Simulation summary

Al31N32Tl in #215 | r2SCAN | E<sub>f</sub> -1.52 eV atom⁻¹
GaSc<sub>4</sub>Te<sub>3</sub> in #13 | r²SCAN+rVV10 | degree of elongation of the equilibrium particle shape 1.04 | ECS flatness 1.04 | Wulff area ratio A<sub>hkl</sub>/A<sub>total</sub> for the dominant form 51 % | average surface energy of the equilibrium crystal shape 0.738 J/m² | formation energy E<sub>f</sub> of 5 nm NPs -1.027 eV atom⁻¹ | sphericity (Wulff construction) 0.85
Y3IrO in Cmcm, interstitial O | r2SCAN | binding energy E<sub>b</sub> of one inserted O atom 5.59 eV | relaxation volume Ω<sub>rel</sub> of an interstitial oxygen atom 8.2 Å^3 | ΔM<sub>tot</sub> of the cell on adding one O atom 0.00 μ_B
Nb<sub>15</sub>In<sub>16</sub>AuO<sub>48</sub> in #1 | HSE06 | calculated VBM–CBM gap 0.00 eV
AlCuEr<sub>2</sub> in #123, (2 1 2) face | r²SCAN+rVV10 | surface energy γ 1.54 J/m²
post-perovskite MgGeO<sub>3</sub> | a hybrid's calculation of manganese's light (HSE06 ΔSCF on r²SCAN+U's structure, scaled to measurement) | Mn²⁺ photoluminescence (PL) energy 1.873 eV
ordered Sr<sub>0.5</sub>Ca<sub>0.5</sub>O in #62, (1 1 0) face | r2SCAN | surface energy γ 1.04 J/m²
ScTe<sub>2</sub> in #164 | vdW-DF3-opt2 | E<sub>f</sub> -0.92 eV atom⁻¹
Mo6Ni7 in R-3m | r2SCAN (remark: the magnetic order is undecided) | total magnetic moment per atom 0.26 μ_B/atom
GaNiGe in #216 | RPA on RPBE's orbitals, for r²SCAN's lowest face | surface energy in the random phase approximation 1.37 J/m²
SnZrO<sub>4</sub> in #13 | r2SCAN | static dielectric constant 18.2
Pb<sub>3</sub>Fe<sub>13</sub> in #221 | r2SCAN | mean atomic volume 14.1 Å3/atom
ordered Ba<sub>0.25</sub>Sr<sub>0.75</sub>Ag in #6, (2 0 1) face | r2SCAN | surface energy γ 0.51 J/m²
GaInAg<sub>2</sub>Te<sub>4</sub> in #82, (2 1 1) face | r²SCAN+rVV10 | surface energy γ 0.50 J/m²
Ga<sub>2</sub>SiS in #122 | r2SCAN | ε<sub>elec</sub> from r2SCAN 10.19
CrVO4-type InPO4 in Cmcm | HSE06 | calculated VBM–CBM gap 4.53 eV [observed: band gap = 4.5 eV (orthorhombic)]
Pd<sub>6</sub>MnZr in #225 | r2SCAN | crystal density 10.50 g/cc | signed distance to the hull of all other phases (positive above) 26 meV per atom | E<sub>coh</sub> 4.78 eV atom⁻¹ | N(E<sub>F</sub>) 0.61 per eV per atom
Ti<sub>6</sub>CO<sub>2</sub> in #162 | r2SCAN | total magnetic moment per atom 0.00 μ_B/atom
orthorhombic MgSiN<sub>2</sub> | r²SCAN+rVV10 | calculated VBM–CBM gap 4.75 eV [observed: band gap = 5.6 eV (wurtzite-type superstructure, orthorhombic, powder, X-ray absorption and emission spectroscopy)]
LiBO2 in I-42d | HSE06 | calculated minimum direct energy gap 9.30 eV | crystal density 2.91 g/cc | signed distance to the hull of all other phases (positive above) -19 meV per atom [observed: LiBO2 (P21/c): optical gap = 7.56 eV (vacuum-UV transmission cutoff); LiBO2 (phase not stated): density = 2.18 g/cm³ (298 K, monoclinic)]
Zn<sub>2</sub>Zr<sub>13</sub> in #2, (1 0 0) face | r2SCAN | surface energy γ 1.79 J/m²
SrZn2O3 in Pnma | r2SCAN | shear modulus of elasticity 40 GPa | E 107 GPa
ZnBe3Te4 in P-43m | HSE06 | calculated VBM–CBM gap 2.64 eV
Pb<sub>3</sub>P<sub>2</sub>O<sub>8</sub> in #15 | HSE06 | E<sub>f</sub> -1.95 eV atom⁻¹ [observed: formation enthalpy = -620.3 kcal/mol (single crystal, 298 K)]
Sc<sub>4</sub>As<sub>3</sub>Se in #65 | PBEsol | crystal density 5.08 g/cc | signed distance to the hull of all other phases (positive above) 1 meV per atom | N(E<sub>F</sub>) 0.24 per eV per atom
BaSe<sub>2</sub>S in #113 | r2SCAN | E<sub>f</sub> -1.21 eV atom⁻¹
ErNiSi3 in Cmmm, (131) surface | learned potential, on a structure that it relaxed and DFT didn't | ΔE_H* (MLFF energy and relaxation, not DFT-relaxed) -0.30 eV | CO adsorption energy E<sub>ads</sub> by machine-learned force field (MLFF-optimised geometry, not re-optimised with DFT) -1.43 eV | MLIP adsorption energy of H relative to that of CO (MLIP-relaxed structure, no DFT relaxation) 1.13 eV
Ta4V9 in R-3m | r2SCAN | calculated VBM–CBM gap 0.00 eV
Mn<sub>2</sub>LaGe<sub>2</sub> in #139 | r2SCAN | maximum on-site magnetic moment 3.72 μ_B | magnetization 0.00 T | abs(P(E<sub>F</sub>)) 0.00 % | lowest energy among non-FM spin configurations, referenced to FM -111 meV per magnetic atom [observed: ordered moment = 3.13 μB (ThCr2Si2-type tetragonal, for Mn, 28 K, powder neutron diffraction), saturation moment per atom = 0.6 μB (ThCr2Si2 type, powder, 4.2 K, at 20 kOe, Faraday method)]
SnSbTe<sub>3</sub> in #11 | r²SCAN+rVV10 | crystal density 6.37 g/cc | signed distance to the hull of all other phases (positive above) 8 meV per atom | E<sub>coh</sub> 2.90 eV atom⁻¹ | N(E<sub>F</sub>) 0.47 per eV per atom
Be2Sn2AsP3 in C2, (11-1) surface | r²SCAN+rVV10 | surface energy γ 1.09 J/m²
NbTa<sub>7</sub>Zn<sub>8</sub>O<sub>28</sub> in #8 | r²SCANh | calculated band gap with SOC 4.76 eV | crystal density 6.58 g/cc | signed distance to the hull of all other phases (positive above) 101 meV per atom